W-site Mo (MoW) in HfO5W (Pmma) (1/4 substitution) was studied in DFT (PBE) (remark: doubtful: it includes the strain energy of another functional's geometry), where its ΔE_sub equals 1.1 eV.
B substituting for C (site 2 of 2) in 4H-SiC (P63mc) (1 in 16) was studied in SevenNet-l3i5+D3(BJ) (machine-learned potential), where its ΔE_sub equals 1.8 eV.
In the lab, BeO (P63mc) shows an electron affinity of 1.5 eV. The (001) surface of BeO (P42/mnm) (6.7 Å film) was studied in DFT (PBEsol), where its electron affinity equals 1.6 eV.
Within MACE-MPA-0 (machine-learned potential), the (100) surface of TiCrSi2 (Imm2) (5.9 Å film) is found to have a surface formation energy of 1.9 J m-2.
Within DFT (PBEsol), Al-site Pb (PbAl) in AlN3Sc2 (Cmc2_1) (1/6 substitution) is found to have a ΔE_sub of 6.0 eV.
Within DFT (PBEsol), a neutral Al-on-Cu antisite defect (AlCu) in AlCu (R-3m) (periodic cell with 32 atoms) is found to have an electronic density of states near the Fermi level (within about 0.4 eV) of 0.313 states/eV per atom.
Measurements on CuInSe2 (chalcopyrite, I-42d) find an electron affinity of 4.58 eV (300 K). Within PBEsol+D3(BJ), an alpha-copper indium diselenide(110) slab (d_slab = 8.3 Å) is found to have an electron affinity of 4.5 eV.
B4HfSc (Immm) was studied in DFT (PBEsol), where its mass density equals 7.556 g/cm3, its average nearest-neighbor distance equals 2.036 Å, its a-axis lattice constant equals 3.126 Å, its unit-cell edge length b equals 5.417 Å, its lattice constant c equals 6.922 Å and its average distance from Hf to its 12 nearest neighbors equals 2.502 Å.
AlInLuO6Sc (R3) was studied in BLYP, where its V/N equals 12 A^3/atom.
In the lab, bulk Rh (Fm-3m) shows a band gap of 0 eV (a metal, no gap). The (111) surface of Rh (Fm-3m) (10.9 Å film) was studied in DFT (PBEsol), where its computed energy gap equals 0.0 eV.
an AlAs2Ga2Sb(11-20) slab (P3m1) (d_slab = 6.3 Å) was studied in optB88-vdW, where its ionization energy equals 5.0 eV.
Within DFT (PBEsol), an Al5InN6(010) slab (C2/m) (d_slab = 8.9 Å) is found to have an ionization energy of 4.5 eV.
A sheet of Bi3SbTe6 (Cm) (1 layer) was studied in r2SCAN+D3(BJ)-ATM, where its computed lowest direct band-gap energy E_dir equals 1.350 eV.
Within PBE+D3(BJ), a 2D form of gallium germanium telluride (GaGeTe) (R-3m) (2 layers thick) is found to have an average nearest-neighbor distance of 2.521 Å, a height difference Δz between the highest and lowest atoms of 19.80 Å and a mean interlayer distance of 11.54 Å.
a β-tin-type indium antimonide(100) slab (d_slab = 8.7 Å) was studied in DFT (LDA), where its surface formation energy equals 0.6 J m-2.
Within DFT (r2SCAN), Bi substituting for As (site 3 of 5) in In2Ga3As5 (R3m) (20% Bi) is found to have a computed E_LUMO − E_HOMO of 0.000 eV.